{"compound": "YPt5Al2", "space_group": "I4/mmm", "method": "DFT (PBEsol)", "remark": "without LO-TO splitting", "ω_max(Γ) [cm^-1]": 354}
{"compound": "ScCaP", "space_group": "P4/nmm", "method": "DFT-LDA", "remark": "doubtful: it includes the strain energy of another functional's geometry", "heat of formation [eV per atom]": -1.02}
{"compound": "Zn3Se2Te", "space_group": "C222", "method": "evGW0@PBEsol", "theoretical smallest direct gap [eV]": 1.011}
{"compound": "Ca6SiGeO2", "space_group": "Imm2", "system": "at p = 2 GPa", "method": "HSE06 hybrid DFT", "theoretical smallest direct gap [eV]": 0.542, "experiment": "Ca6SiGeO2 (alloy, Pnma) at ambient pressure: band gap 0.84 eV (diffuse reflectance)"}
{"compound": "ZrLa2SrO6", "space_group": "R3", "method": "r2SCAN meta-GGA", "Debye temperature from elastic constants [K]": 383.5}
{"compound": "HfV3C4", "space_group": "Pm-3m", "method": "GFN1-xTB (tight binding)", "lowest zone-center optical phonon frequency (negative if imaginary) [cm^-1]": 104.3}
{"compound": "CuAu-ordered AlGaAs2", "system": "at p = 8 GPa", "method": "PET-MAD-S 1.6 (machine-learned potential)", "V/N [Å³/atom]": 20.8}
{"compound": "ZnCd5Se4Te2", "space_group": "P3m1", "method": "SCAN0", "theoretical VBM–CBM gap [eV]": 1.66}
{"compound": "Ni5Nb", "space_group": "F-43m", "system": "at p = 2 GPa", "method": "r2SCAN meta-GGA", "remark": "without LO-TO splitting", "ω_max(Γ) [cm^-1]": 460}
{"compound": "YMgTlCl6", "space_group": "P312", "method": "HSE06 hybrid DFT", "c13 [GPa]": 11.02, "c33 [GPa]": 15.92, "c44 [GPa]": 6.15, "Poisson's ratio from the Hill-averaged bulk and shear moduli": 0.317, "polycrystalline longitudinal elastic wave velocity v_l [km s⁻¹]": 2.900, "transverse sound velocity v_t of the polycrystalline aggregate [km s⁻¹]": 1.502}
{"compound": "Al5GaP6", "space_group": "P-4m2", "system": "at p = 2 GPa", "method": "r2SCAN meta-GGA", "remark": "doubtful: the differences between the cells may be largely numerical noise or rounding", "lowest zone-center optical phonon frequency (negative if imaginary) [cm^-1]": 84.34}
{"compound": "NbAg3Se2Te2", "space_group": "Cmm2", "method": "GW (G0W0 from r2SCAN)", "theoretical smallest direct gap [eV]": 2.528}
{"compound": "ZnPd3", "space_group": "Pm-3m", "system": "ε_biax = +0.75% in the (001) plane", "method": "r2SCAN meta-GGA", "V/N [Å³/atom]": 14.5}
{"compound": "CuBS2", "space_group": "P2_1", "method": "PET-OMAD-S (machine-learned potential)", "V/N [Å³/atom]": 15.1}
{"compound": "GaIn3Se3S", "space_group": "R3m", "method": "r2SCAN+D3(BJ)", "remark": "without LO-TO splitting", "ω_max(Γ) [cm^-1]": 278}
{"compound": "PdRu3Y4", "space_group": "P4/mmm", "method": "DFT-LDA", "density of states within about 0.2 eV of the Fermi energy [states/eV per atom]": 0.474}